Calculated properties

[DFT (PBE)] Sb5As3O12 (#1): crystallographic density Dx = 4.21 g/cm³, formation energy with respect to competing phases = 6 meV/atom, atomisation energy per atom = 4.25 eV per atom
[DFT (r2SCAN)] Sn2LiP2 (#164): crystallographic density Dx = 4.49 g/cm³, formation energy with respect to competing phases = 42 meV/atom, atomisation energy per atom = 3.21 eV per atom, Fermi-level density of states = 0.23 per eV per atom
[hybrid DFT (HSE06)] NbLiO2 (#194): E_f = -2.49 eV per atom
[r2SCAN+rVV10] MnGeO3 ilmenite: crystallographic density Dx = 5.65 g/cm³, formation energy with respect to competing phases = -11 meV/atom, atomisation energy per atom = 5.17 eV per atom; vs measured: MnGeO3 (orthopyroxene, Pbca): density = 4.777 g/cm³ (calculated from lattice constants, X-ray diffraction)
[hybrid DFT (HSE06)] ScBiCsF7 (#63): magnetic moment = 0.00 μ_B/atom
[DFT (r2SCAN)] VTiO4 (#30): E_f = -2.94 eV per atom
[r2SCAN+rVV10] Pb4SrS5 (#166): E_f = -1.03 eV per atom
[r2SCAN+U+rVV10] FeZnCl4 (#166): E_f = -1.27 eV per atom
[the Hubbard-I limit (on PBEsol, with multiplets scaled to measurement)] Cd5Pt2Gd (#71): Hubbard-I f-ion valence = 3, valence-band-to-f charge-transfer energy in the Hubbard-I approximation = 4.4 eV
[DFT (PBE)] AlIr2DySi (#129) (remark: 4f moments left out): magnetic moment = 0.00 μ_B/atom
[r2SCAN+rVV10] ScMgTlS3 (#10): calculated Eg^dir = 1.19 eV
[DFT (r2SCAN)] GdTa4Os5 (P2/m): maximum atomic magnetic moment μ_max = 7.10 μB, saturation magnetic polarisation Js = 0.50 T, spin polarization ratio at the Fermi energy (absolute value) = 10 %, energy change from FM to the most stable non-FM ordering = 0.0 meV per magnetic atom